Computed values

formula  symmetry  case  method  remark  result  measured
(100)-oriented ordered AlP0.2As0.8 surface  Imm2  4.0 Å thick layer  r²SCAN  -  ionization potential 5.98 eV  -
YSc2AlN4  P2/m  -  GGA-PBEsol  -  calculated band gap 0.18 eV  -
YF3  P-3m1  -  GGA-PBE  -  calculated band gap 7.82 eV  -
GeI3Na  P21/m  ultrathin sheet, thickness of 2 layers  PBE0@PBE  -  ionization potential 6.84 eV  -
rock salt AsSc  Fm-3m  -  r²SCAN  -  density of states within about 0.4 eV of the Fermi level 0.113 states/eV per atom  -
InAl2N3  P21  -  HSE  -  calculated widest gap near the Fermi level 2.869 eV; calculated gap between filled and empty levels 2.869 eV  -
O8Sn3Zr  R-3  -  r²SCAN+rVV10  -  bulk modulus 240 GPa  -
(11-20)-oriented ordered FeTe0.5Se0.5 surface  R-3m  3.6 Å thick layer  GGA-PBEsol  doubtful  surface energy 0.52 J/m²  -
(100)-oriented orthorhombic MgN2Si surface  Pna21  13.2 Å thick layer  PBE+D3  doubtful: it includes the strain energy of another functional's geometry  surface energy 2.37 J/m²  -
(001)-oriented ordered Hf0.5Zr0.5O2 surface  P21  15.6 Å thick layer  WC  -  electron affinity 0.85 eV  -
ordered Ta0.25Nb0.75C  P-6m2  neutral tantalum-site vacancy (VTa), 32-atom host supercell  GGA-PBEsol  -  mean outward shift of the defect site's first shell of neighbours 0.048 Å; largest shift of a host atom 0.101 Å  -
(11-20)-oriented trigonal CTi2 surface  R-3m  7.7 Å thick layer  GGA-PBE  -  work function 3.12 eV  -
(11-20)-oriented ordered Ta0.5Nb0.5C surface  R-3m  6.3 Å thick layer  WC  -  work function 3.89 eV  -
B2S2Te  P-3m1  ultrathin sheet, 1 layer thick  PBE+D3(BJ)  -  formation energy 0.09 eV per atom  -
corundum-type In2O3  R-3c  -  GGA-PBEsol  -  volume 12.8 Å³ per atom  volume 12.61 Å³/atom (diffraction)
(11-20)-oriented ordered Cs0.5K0.5Br surface  R-3m  9.9 Å thick layer  PW91  -  ionization potential 5.50 eV  -
(11-20)-oriented ordered Mg0.5Zn0.5Se surface  R3m  8.3 Å thick layer  GGA-PBE  -  surface energy 0.36 J/m²  -
In2Al2SbPAs2  Pm  -  GGA-PBE  -  bulk modulus 55 GPa  -
O4ScTa  Pc  -  WC  -  calculated widest gap near the Fermi level 2.873 eV; calculated gap between filled and empty levels 2.873 eV  -
Al3InBP5  Cm  -  GGA-PBE  doubtful  mean electron effective mass 0.44 electron masses  -
(10-10)-oriented InN surface  -  9.3 Å thick layer  optB88-vdW  -  electron affinity 4.85 eV  InN (P63mc): electron affinity 5.8 eV
MgCd2Te3  P3m1  (11-20) surface, 7.0 Å film  HSE06@PBE  -  ionization potential 5.87 eV  -
(100)-oriented B2MgO6Sr2 surface  C2/m  7.9 Å thick layer  GGA-PBEsol  -  surface energy 0.97 J/m²  -
InAl3O6  R3  Sn substituting for Al (site 1 of 3), 1 in 12  SCAN  doubtful: it includes the strain energy of another functional's geometry  substitution energy 7.15 eV  -
O6PbSrTiZr  Pm  -  r²SCAN  doubtful: it includes the strain energy of another functional's geometry  energy of mixing from Pb2ZrTiO6 and Sr2ZrTiO6 in the Pmm2 structure -4.702 meV/atom  -
fcc Ca  -  -  PBE+D3(BJ)  -  density of states within about 0.2 eV of the Fermi level 1.243 states/eV per atom  -
BiPd  P63/mmc  (11-20) surface, 8.5 Å film  GGA-PBE  -  work function 4.17 eV  -
cubic Mg2Sn  -  -  GGA-PBEsol  -  volume 25.5 Å³ per atom  volume 25.80 Å³/atom (diffraction)
rutile O2Ti  P42/mnm  titanium-site gallium (GaTi), substitution level 1/8  GGA-PBEsol  -  substitution energy 5.53 eV  -
(11-20)-oriented CNbTa surface  P3m1  6.3 Å thick layer  GGA-PBE  -  density of states within about 0.2 eV of the Fermi level 0.944 states/eV per atom  -
ordered WS1.5Te0.5  Pmc21  ultrathin sheet, thickness of 2 layers  PBE+D3(BJ)  doubtful  electron affinity 3.22 eV  -
(11-20)-oriented ordered W0.5Mo0.5N surface  P3m1  4.3 Å thick layer  r²SCAN  -  density of states within about 0.2 eV of the Fermi level 0.418 states/eV per atom  -